| Crystal | Space group | Case | Method | Remark | Result | experiment |
|---|---|---|---|---|---|---|
| Ba1 Co1 La2 O5 | Immm, no. 71 | - | r²SCAN+U | has imaginary modes; without LO-TO splitting | maximum zone-center phonon frequency (no LO-TO splitting) 663 cm⁻¹ | - |
| K2Cu3US5 | Cmcm | at 300 K | r2SCAN | - | size of cubic forces relative to harmonic forces in per cent for classical thermal motion 23; four-phonon percentage of the total scattering rate of heat-carrying phonons 18; off-diagonal contribution to lattice thermal conductivity in percent 9 | - |
| Ba4Cr2WMoO12 | R-3m | - | r²SCAN+U | - | volume 13.0 Å^3/atom | - |
| wurtzite-stannite Ag₂HgSnSe₄ | - | - | r²SCAN+rVV10 | - | silver phonon band centre 74 cm⁻¹; mercury phonon band centre 55 cm⁻¹; tin phonon band centre 138 cm⁻¹; selenium phonon band centre 143 cm⁻¹ | - |
| tellurium disulfide | C2, no. 5 | mobile holes (h⁺) | HSE06 with spin–orbit coupling | - | thermoelectric power at 300 K and a carrier density of 1e+18 cm⁻³ 536 uV/K; thermoelectric power at 300 K and a carrier density of 1e+19 cm⁻³ 340 uV/K; thermoelectric power at 300 K and a carrier density of 1e+20 cm⁻³ 160 uV/K; thermoelectric power at 300 K and a carrier density of 1e+21 cm⁻³ 40 uV/K | - |
| Ca2 O9 Rb2 Si3 | Pc, no. 7 | - | r2SCAN | signs depend on the cell's orientation | piezoelectric modulus e31 0.14 C/m2; piezoelectric modulus e32 -0.11 C/m2; piezoelectric modulus e33 0.02 C/m2; piezoelectric modulus e35 -0.09 C/m2 | - |
| Li1 Nb13 O33 | C2/m, no. 12 | - | r2SCAN | - | hull distance 22 meV per atom; cohesive energy per atom 6.67 eV atom⁻¹; density 4.37 g/cm3 | - |
| Al1 B2 La1 O6 | R-3, no. 148 | - | r2SCAN | - | isochoric specific heat capacity (298 K) 0.542 kJ/(kg K) | - |
| O4 Ti1 V1 | Cm, no. 8 | calculated at 600 K | r²SCAN+U | - | κ_lat (a axis) 4.4 W/m-K; κph ∥ b 6.7 W/m-K; lattice thermal conductivity κl in the c direction 7.4 W/m-K | - |
| B1 La3 O9 W1 | P6₃, no. 173 | - | r2SCAN | - | frequency of the highest polar LO mode 1321 cm⁻¹ | - |
| K3MnO4 | I-42m | - | HSE06 | - | high-frequency relative permittivity 2.65; refractive index 1.63; linear birefringence 0.013; normal-incidence reflectance below the band gap 0.057; electronic polarizability αe 12.4 Å³ per formula unit | - |
| Al1 Ga2 Sb3 | I-4m2, no. 119 | calculated at 300 K | r²SCAN+rVV10 | - | a-axis κph within one 100 nm crystallite 9.6 W/m-K; κL ∥ b (within one 100 nm grain) 9.6 W/m-K; κL along c in a single 100 nm grain 5.7 W/m-K | - |
| dicesium disulfide | Immm, no. 71 | electron transport | r²SCAN with spin–orbit coupling | - | thermoelectric power at 300 K and a carrier density of 1e+18 cm⁻³ -507 uV/K; thermoelectric power at 300 K and a carrier density of 1e+19 cm⁻³ -311 uV/K; thermoelectric power at 300 K and a carrier density of 1e+20 cm⁻³ -135 uV/K; thermoelectric power at 300 K and a carrier density of 1e+21 cm⁻³ -36 uV/K | - |
| AgNiGaF6 | P-31c | at 600 K | r²SCAN+U | - | κ_lat (a axis) 1.5 W/m-K; κph ∥ b 1.5 W/m-K; lattice thermal conductivity κl in the c direction 0.65 W/m-K | - |
| TaVO4 | C2/m | - | r²SCAN+U | - | single-axis rms displacement u_rms (Ta, 298 K) 0.056 Å; single-axis rms displacement u_rms (V, 298 K) 0.062 Å; single-axis rms displacement u_rms (O, 298 K) 0.081 Å | - |
| Ba3 La1 S6 Y1 | R-3c, no. 167 | - | r²SCAN and r²SCAN+rVV10 | - | high-frequency relative permittivity 5.18; ε_ionic 9.31; refractive index 2.27; linear birefringence 0.117; normal-incidence reflectance below the band gap 0.152; electronic polarizability αe 43.3 Å³ per formula unit | - |
| CaV2O5 | Pmmn | - | PBEsol+U | without LO-TO splitting | maximum zone-center phonon frequency (no LO-TO splitting) 929 cm⁻¹ | highest zone-centre phonon 956 cm⁻¹ (unpolarized infrared reflectivity) |
| Ca(SCN)₂·4H₂O | P3₂21, no. 154 | - | r²SCAN and r²SCAN+rVV10 | - | high-frequency relative permittivity 2.68; ε_ionic 3.34; refractive index 1.64; linear birefringence 0.005; normal-incidence reflectance below the band gap 0.058; electronic polarizability αe 19.0 Å³ per formula unit | - |
| Al2 O6 Se1 | Pnnm, no. 58 | - | r2SCAN | - | maximum phonon frequency 879 cm⁻¹; highest zone-center longitudinal optical phonon frequency 879 cm⁻¹; DOS-weighted average phonon frequency ωav 491 cm⁻¹; first-moment Debye temperature 942 K; width of the widest forbidden frequency range between phonon bands 0 cm⁻¹; phonon zero-point energy EZP 91.3 meV per atom | - |
| Cd1 Cu2 O4 | I4₁/a, no. 88 | - | r²SCAN with spin–orbit coupling | The undoped crystal's own electrons and holes change the coefficient by 10 μV/K or more up to 10¹⁹ per cm³ at 600 K and up to 10²⁰ at 900 K, and the second set's often at heavier doping and lower temperature too. Those values, of which some even have their sign reversed, hang on the gap, and on giving electrons and holes the same relaxation time. r2SCAN usually makes a gap too narrow. HSE06 gives these bands a gap of 1.76 eV | ratio of electrical conductivity to relaxation time at 300 K without doping 3.2e-05 ×10¹⁸ per Ω m s; ratio of electrical conductivity to relaxation time at 600 K without doping 0.029 ×10¹⁸ per Ω m s; ratio of electrical conductivity to relaxation time at 900 K without doping 0.34 ×10¹⁸ per Ω m s | - |
| Ba3LaScS6 | R-3c | - | r²SCAN+rVV10 and r²SCAN | - | effective longitudinal optical phonon frequency 35 meV | - |
| Ag1 Hg2 In1 S4 | I-42m, no. 121 | - | r²SCAN+rVV10 | may be too low, without LO-TO splitting | maximum phonon frequency 325 cm⁻¹ | - |
| RbF·H2O | Pnma | - | r2SCAN | - | high-frequency relative permittivity 2.01; ε_ionic 3.62; refractive index 1.42; linear birefringence 0.028; normal-incidence reflectance below the band gap 0.030; electronic polarizability αe 4.16 Å³ per formula unit | - |
| γ-palladium dichloride | P2₁/c, no. 14 | mobile holes (h⁺) | HSE06 with spin–orbit coupling | - | largest ratio of power factor to scattering time at 300 K with a thermopower of at least 100 μV/K in magnitude 5.5 ×10¹⁰ W/(m K² s) | - |